Simulation summary

crystal	space group	system	functional	cell volume per atom [Å^3/atom]	experiment
rock-salt magnesium oxide	-	-1.5% (001) biaxial strain	MACE-MPA-0 (machine-learned potential)	9.5	unstrained MgO (Fm-3m): volume = 9.34 Å³/atom (296 K, diffraction)
rock-salt ZnO	Fm-3m	-	rSCAN	9.7	ZnO (P63mc): volume = 11.90 Å³/atom (293 K, diffraction)